2H-tungsten disulfide (P6₃/mmc) was studied in DFT-LDA, where its electron band mass equals 0.48 m0. Al3 As4 B1 (Amm2) was studied in DFT-LDA, where its electron band mass equals 0.13 m0. Within GGA-PBEsol, Hf1 O9 Sr3 Ti2 (Cmmm) (biaxially strained by -1% in the (001) plane) is found to have an electron band mass of 0.60 m0. A sheet of CdMg3O4 was studied in RPBE, where its electron band mass equals 0.51 m0. NaSbTe2 (R-3m) (+3.6% uniaxial strain along [0001], other dimensions held) was studied in DFT-LDA, where its electron band mass equals 0.13 m0. Within GGA-PBEsol, α-gallium oxide (uniaxially strained by -2.4% along [112̄0]) is found to have an electron band mass of 0.23 m0. In the lab, Ga2O3 (alpha (corundum, rhombohedral), R-3c) shows an electron mass of 0.316 m_e (film, along c, infrared ellipsometry). YSc4In2N7 (R3m) was studied in GGA-PBEsol, where its electron band mass equals 0.47 m0. Within GLLB-SC, H3 Mg3 Sb1 (Pm3̄m) is found to have an electron band mass of 0.31 m0. ordered InSe₀.₅S₀.₅ (Pmn2₁) was studied in RPBE+D3, where its electron band mass equals 0.27 m0. cubic cesium lead bromide (Pm3̄m) was studied in GGA-PBE, where its electron band mass equals 0.23 m0. Bi1 Li2 Nb1 O6 (R3) was studied in DFT-LDA, where its electron band mass equals 0.76 m0. SnGe2SiO8 (P2) was studied in GGA-PBE, where its electron band mass equals 0.23 m0. Within WC, Nb1 O6 Sc1 Sr2 (Amm2) is found to have an electron band mass of 0.84 m0. MgZn2Se3 (Imm2) was studied in GGA-PBEsol, where its electron band mass equals 0.12 m0. YNbO4 (P-4m2) (at 6 GPa) was studied in revTPSS (remark: doubtful), where its electron band mass equals 0.57 m0. NaI (Fm-3m) was studied in r2SCAN meta-GGA, where its electron band mass equals 0.28 m0.